{"compound": "tetragonal SSc2", "space_group": "P4/nmm", "system": "+1.5% biaxial strain in the (100) plane, other dimensions held", "method": "GGA-PBEsol", "wavenumber of the lowest-lying optical phonon at the Brillouin zone centre (negative if imaginary) [cm-1]": 91.64}
{"compound": "monoclinic Al3As5In3Sb", "space_group": "Cm", "method": "LDA", "remark": "doubtful: it includes the strain energy of another functional's geometry", "ΔHf [eV atom⁻¹]": -0.28}
{"compound": "wurtz-stannite Ag2CdS4Si", "system": "+2.4% biaxial strain in the (010) plane", "method": "r²SCAN", "a-axis lattice constant [angstrom]": 7.832, "unit-cell parameter b [angstrom]": 6.842, "c lattice constant [angstrom]": 6.765, "theoretical density [g cm⁻³]": 4.439, "mean nearest-neighbour distance [angstrom]": 2.289, "shortest Si–X distance (X in the first shell) [angstrom]": 2.134, "experimental value": "Ag2CdS4Si (Pmn21): a = 7.957 Å (single crystal, 294 K, single-crystal X-ray diffraction, on the paper's own axes)"}
{"compound": "chalcopyrite CuGaSe2", "space_group": "I-42d", "system": "-1.6% uniaxial strain along [100]", "method": "TASK", "calculated lowest direct band-gap energy E_dir [eV]": 1.033, "experimental value": "unstrained CuGaSe2 (I-42d): band gap 1.68 eV (bulk)"}
{"compound": "tetragonal LaNb2Ru3", "space_group": "P4/mmm", "method": "r²SCAN", "near-Fermi-level density of states (DOS, window half-width ≈ 0.4 eV) [states/eV per atom]": 0.602, "ω_max(Γ) of the simulation cell [cm-1]": 266.9}
{"compound": "Ca2HgZnS4", "space_group": "R3m", "method": "r²SCAN", "average high-frequency dielectric constant": 4.968, "long-wavelength index of refraction (isotropic average)": 2.229}
{"compound": "tetragonal CaF4Tl2", "space_group": "I4/mmm", "method": "LDA", "calculated lowest direct band-gap energy E_dir [eV]": 3.661}
{"compound": "trigonal CdMg2Se6Zn3", "space_group": "P3m1", "method": "HSE", "calculated lowest direct band-gap energy E_dir [eV]": 1.006}
{"compound": "FeCuC5N6O", "space_group": "I4mm", "system": "-1.2% biaxial strain in the (001) plane", "method": "DSH", "calculated VBM–CBM gap [eV]": 6.51}
{"compound": "orthorhombic BeTe2Zn", "space_group": "Pmc21", "method": "PET-OMat-S+D3(BJ) (machine-learned potential)", "Hill shear modulus [GPa]": 29.38, "VRH Young's modulus [GPa]": 74.63, "ΔE (vs. P-4m2 phase) [meV/atom]": -3.38, "Poisson's ratio (Voigt–Reuss–Hill average)": 0.270, "aggregate compressional wave velocity VP [km s⁻¹]": 4.115, "S-wave velocity of the polycrystalline material [km s⁻¹]": 2.309}
{"compound": "rhombohedral CGaRe2", "space_group": "R3m", "method": "HISS", "near-Fermi-level density of states (DOS, window half-width ≈ 0.2 eV) [states/eV per atom]": 0.527, "⟨vF⟩ [10⁵ m/s]": 4.570}
{"compound": "CuNbO3", "space_group": "C2/m", "method": "r2SCAN+D3(BJ)-ATM", "wavenumber of the lowest-lying optical phonon at the Brillouin zone centre (negative if imaginary) [cm-1]": 38.89}
{"compound": "monoclinic Al2S3", "space_group": "C2/m", "method": "GGA-PBEsol", "wavenumber of the lowest-lying optical phonon at the Brillouin zone centre (negative if imaginary) [cm-1]": 107.4}
{"compound": "orthorhombic Ir5Re", "space_group": "Cmmm", "method": "r²SCAN", "a-axis lattice constant [angstrom]": 3.849, "unit-cell parameter b [angstrom]": 11.52, "c lattice constant [angstrom]": 3.859, "theoretical density [g cm⁻³]": 22.27, "mean nearest-neighbour distance [angstrom]": 2.681, "shortest Ir–X distance (X in the first shell) [angstrom]": 2.666}
{"compound": "SNF", "space_group": "P-421c", "system": "at 1 GPa", "method": "PET-MAD-S 1.6+D3(BJ) (machine-learned potential)", "mean atomic volume [Å^3/atom]": 13.4}
{"compound": "monoclinic Hf2Lu2O7", "space_group": "C2/m", "method": "GGA-PBEsol", "wavenumber of the lowest-lying optical phonon at the Brillouin zone centre (negative if imaginary) [cm-1]": 55.34, "average high-frequency dielectric constant": 3.760, "long-wavelength index of refraction (isotropic average)": 1.939}
{"compound": "monoclinic Pb6STe5", "space_group": "C2/m", "method": "GGA-PBEsol", "mean atomic volume [Å^3/atom]": 32.0}
{"compound": "cubic Ag3AsO4", "space_group": "P-43n", "method": "r²SCAN", "a-axis lattice constant [angstrom]": 6.139, "theoretical density [g cm⁻³]": 6.638, "mean nearest-neighbour distance [angstrom]": 1.953, "shortest Ag–X distance (X in the first shell) [angstrom]": 2.372, "maximum first-shell bond length around silver [angstrom]": 2.372, "experimental value": "a = 6.132 Å (H2_1, 90 K, diffraction), density 6.657 g/cm³ (298 K)"}
{"compound": "tetragonal As3Y2Zr", "space_group": "I4/mmm", "method": "r²SCAN", "theoretical density [g cm⁻³]": 5.943, "mean nearest-neighbour distance [angstrom]": 2.798, "a-axis lattice constant [angstrom]": 4.026, "c lattice constant [angstrom]": 17.02, "average nearest-neighbor distance at the 6-coordinate As site [angstrom]": 2.844}
{"compound": "Pd2Pt2Ge", "space_group": "Pm", "method": "MACE-MPA-0 (machine-learned potential)", "mean atomic volume [Å^3/atom]": 16.3}
{"compound": "monoclinic CGeSiSn", "space_group": "Cc", "system": "at 2.5 GPa", "method": "HSE", "calculated lowest direct band-gap energy E_dir [eV]": 0.451}
{"compound": "Cu3AsS4", "space_group": "I-42m", "system": "+3% uniaxial strain along [100]", "method": "r2SCAN+rVV10", "mean atomic volume [Å^3/atom]": 18.0, "experimental value": "unstrained Cu3AsS4 (Pmn21): volume 18.37 Å³/atom (diffraction)"}
{"compound": "monoclinic Al2GaH3K3Sb3", "space_group": "Cm", "method": "MVS", "remark": "doubtful", "hole effective mass (harmonic mean over directions) [mₑ]": 0.294}
{"compound": "tetragonal Ru3W", "space_group": "P4/mmm", "method": "r²SCAN", "theoretical density [g cm⁻³]": 14.28, "mean nearest-neighbour distance [angstrom]": 2.683, "a-axis lattice constant [angstrom]": 2.725, "c lattice constant [angstrom]": 7.625, "average nearest-neighbor distance at the 8-coordinate Ru site [angstrom]": 2.688}